Simulation summary

Compound	Symmetry	experiment	Method	Mean atomic volume [Å³ per atom]
ZnTe	-	volume 28.22 Å³/atom (diffraction)	hybrid DFT (HSE06)	29.1
Y3InO6	Ia-3	-	DFT (r2SCAN)	14.5
Bi₂Zr₂S₇	R-3m	-	r²SCAN+rVV10	24.4
K₂PtF₆	Fm-3m	K2PtF6 (P-3m1): volume 14.81 Å³/atom (diffraction)	r²SCAN+rVV10	15.0
BaZrTeO₆	P312	-	DFT (r2SCAN)	16.2
Cd₄SF₆	Fd-3m	-	DFT (r2SCAN)	16.0
CsPbOF	P4/nmm	-	r²SCAN+rVV10	28.0
half-Heusler ZrRhSb	-	-	r²SCAN+rVV10	20.6
BaY₂PtO₅	P4/mbm	-	DFT (r2SCAN)	14.0
Au	-	volume 16.96 Å³/atom (diffraction)	DFT (PBE)	18.0
zavaritskite (BiOF)	P4/nmm	volume 14.66 Å³/atom (diffraction)	r²SCAN+rVV10	14.3
Mo2SbS2	P21/m	volume 18.68 Å³/atom (diffraction)	DFT (r2SCAN)	19.2